Ag8Al3Ga3 (space group Pm), Pm order with 42% unlike pairs
functional: r2SCAN
E_form: 0.01 eV atom⁻¹

Cr3Fe5 intermetallic (space group No. 65), +2% biaxial strain in the (001) plane
functional: MEAM (force field)
volume per atom: 11.9 Å³/atom

RbIn2TiCl6 (rubidium indium titanium chloride) (space group No. 146)
functional: PBEsol
density ρ: 3.140 g/cc
mean nearest-neighbour distance: 2.613 Å
a-axis lattice constant: 7.492 Å
cell length c: 18.79 Å
mean distance between the rubidium site and the 6 closest atoms: 3.201 Å

Ba2SrTlO (barium strontium thallium oxide) (space group No. 123)
functional: HSEsol
theoretical bandgap energy: 0.00 eV

NbW7 intermetallic (space group No. 123), +3.6% uniaxial strain along [110]
functional: HSE06
volume per atom: 16.3 Å³/atom

ordered ZnS0.5Se0.25Te0.25 (space group No. 6)
functional: HSE06
volume per atom: 22.9 Å³/atom

MoTe2F (space group No. 166)
functional: PET-OMat-S (machine-learned potential)
lowest optical phonon frequency at Γ (imaginary shown as negative): -107.6 cm⁻¹

36H-SiC, -1.5% biaxial strain in the (0001) plane
functional: HSE06
theoretical E_g^dir: 3.930 eV
strain energy per atom: 9.418 meV per atom
avg. in-plane stress (+ = tension): -10.07 GPa
experimental value: unstrained SiC (cubic, F-43m): smallest direct gap = 6.0 eV (300 K)

La4SeS3O4 (space group No. 8), at 2 GPa
functional: PBEsol+D3
remark: doubtful
harmonic average of the effective mass of holes over crystal directions: 0.853 mₑ

1T-TaS2 (space group P-3m1), -0.75% uniaxial strain along [11-20]
functional: r2SCAN+D3(BJ)
average transverse strain: 0.168 %

ZrRuMnAl intermetallic (space group No. 216)
functional: LDA
net spin moment: 0.47 μB per atom

Ce5P4S (space group No. 71)
functional: HSE06
net spin moment: 0.52 μB per atom

Ge3Si4C3 (space group No. 8), at 12 GPa
functional: PBEsol
theoretical bandgap energy: 0.00 eV

RhFeNi2O6 (rhodium iron nickel oxide) (space group No. 146), R3 order with 75% unlike pairs
functional: PBEsol
remark: doubtful
spin polarization P close to the Fermi level: -10.78 %

Cd2Zn2TeS3 (space group Cm)
functional: MACE-MPA-0 (machine-learned potential)
bulk modulus: 51 GPa

C4H12Br6O4Ta2 (space group No. 2), at 1.5 GPa
functional: rVV10
theoretical E_g^dir: 2.416 eV

VP2S6 (space group No. 146)
functional: PBEsol+SOC
density of states N(E) averaged over approximately E_F ± 0.2 eV: 0.563 states/eV per atom
largest atomic spin magnetic moment: 1.167 μB
maximum on-site orbital magnetic moment (absolute value): 0.056 μB

Ga3B5N6As2 (space group No. 25), on the lattice of Al3B5N6As2
functional: MS-B86bl
density of states N(E) averaged over approximately E_F ± 0.4 eV: 0.203 states/eV per atom

low quartz (SiO2), +2.4% shear strain between [11-20] and [0001]
functional: non-SCC DFTB (tight binding)
strain energy per atom: 1.037 meV per atom
shearing stress (τ): 1.119 GPa

Li3NbO4 (lithium niobium oxide) (space group No. 12)
functional: MACE-MPA-0+D3(BJ) (machine-learned potential)
Voigt–Reuss–Hill shear modulus: 58.45 GPa
Hill-averaged Young's modulus: 149.0 GPa
ν_H: 0.275
longitudinal wave speed c_L in a polycrystal: 6.910 km/s
polycrystalline transverse sound velocity: 3.853 km/s
elastic-constant Debye temperature T_D: 605.8 K

KMoOsO6 (space group P-31c)
functional: CHGNet 0.3.0 (machine-learned potential)
volume per atom: 15.8 Å³/atom

C4H12CuN2O4 (space group No. 14)
functional: r2SCAN+D3(BJ)
largest atomic spin magnetic moment: 0.648 μB

Ag2InGaSe4 (space group I-4)
functional: r2SCAN
volume per atom: 27.9 Å³/atom

Heusler-type Mn3Si
functional: LDA
net spin moment: 0.34 μB per atom

Co3PdMn2 intermetallic (space group No. 38)
functional: PBEsol+DMFT
long-time d-shell moment in the paramagnet (maximum over sites): 1.929 μB
maximum short-time (τ = 0) d-shell moment: 2.760 μB
quasiparticle mass enhancement 1/Z: 2.430

iodide of Millon's base (Hg2NI)
functional: r2SCAN
volume per atom: 28.6 Å³/atom

ZnCN2 (space group R-3m)
functional: HSE12
threshold energy for strong absorption (10 per micrometer): 5.824 eV
spectral reflectance at 589 nm: 12.49 %
index of refraction at 589 nm: 2.093
optical constant k at λ = 589 nm: 0.000
index of refraction at 193 nm: 3.049
optical constant k at λ = 193 nm: 1.435

δ-AuSn (space group P63/mmc), -2% biaxial strain in the (0001) plane
functional: LAK
volume per atom: 24.7 Å³/atom
experimental value: unstrained AuSn (P63/mmc): volume = 22.35 Å³/atom (diffraction)

ordered Mg0.25Zn0.75Se0.5Te0.5 (space group No. 25)
functional: optB88-vdW
theoretical E_g^dir: 1.054 eV

SnSc6Te4S (space group No. 12)
functional: HSE06
volume per atom: 23.9 Å³/atom

Ru6CoRh intermetallic (space group No. 200)
functional: SevenNet-l3i5 (machine-learned potential)
lowest optical phonon frequency at Γ (imaginary shown as negative): -63.24 cm⁻¹

Mg2Zr2Pt3 (space group R-3m)
functional: PET-OMat-S (machine-learned potential)
bulk modulus: 111 GPa